Computed values

crystal; space group; expt.; functional; remark; theoretical band gap [eV]
Mn2InTaO6; R3; -; r2SCANh; -; 3.3
RbIn2Te4; Cmce; -; HSE; -; 1.5
Bi12RuO20; R3; -; r²SCAN; -; 1.3
Ca7PbSe6S2; P4/mmm; -; G0W0 with spin-orbit coupling; -; 2.0
RbThAgPo3; Cmcm; -; HSE; -; 1.4
Li18(AsO5)(AsO4)5; P1; -; HSE; -; 5.3
CsC7Bi3; P-6; -; r2SCAN+rVV10; -; 0.0
CsBa6Ti3Ru2O18; P-3m1; -; HSE; -; 0.0
Sr3GeO; Pnma; -; r2SCAN+rVV10; -; 0.5
BeSnF4; R3; -; HSE; -; 5.7
Zr3Pt2CuIn2Sb; Cm; -; r²SCAN; -; 0.5
Cs2MgGeSe4; P42/nnm; -; HSE06+D3; -; 1.6
MgHfO3; R3c; -; r2SCAN+U; -; 5.9
KAgF2; P63/mmc; -; HSE; -; 3.6
PoTe2; P-3m1; -; HSE; without spin-orbit coupling; 0.7
Mg3Ga2Te4O18; P321; -; HSE; -; 3.9
Ac3TaO7; Cmcm; -; HSE; -; 5.2
TbEr3Br6; P2/m; -; HSE; 4f levels left out; 1.2
Mg2Fe3Ni9P7; P21/m; -; r²SCAN; -; 0.0
CuHg2GaS4; I-4; -; HSE; -; 1.0
Nd11Ni4In9; Cmmm; -; r²SCAN; 4f levels left out; 0.0
SrHfGe2O7; C2; -; DD-r2SCANH with spin-orbit coupling; -; 7.3
Rb3Sc8S12; C2/m; -; r2SCAN+rVV10; -; 0.0
Cr9S14; P6/m; -; HSE; -; 0.0
Ba4CeMn3(PO4)8; C2/m; -; r2SCAN+U; -; 2.0
Li3In3SiTe4Se4; Pc; -; HSE; -; 2.3
MnTa3S6; Cmc21; MnTa3S6 (P6322): band gap = 0 eV (metallic, no gap); r2SCAN+rVV10; -; 0.0
Sb2O5; C2/m; Sb2O5 (phase not stated): band gap = 3.0 eV (anodic passive film on the metal); HSE; -; 2.3
BaNb2O6; C2221; band gap = 3.77 eV (powder, diffuse reflectance); r²SCAN; -; 3.5
InGeF7; P-1; -; HSE; -; 5.8
InAlF4; C2/c; -; HSE; -; 3.2
Cu2GaAlO4; Pc; CuAl0.5Ga0.5O2 (alloy, R-3m): band gap = 2.84 eV (optical absorption); HSE; -; 1.5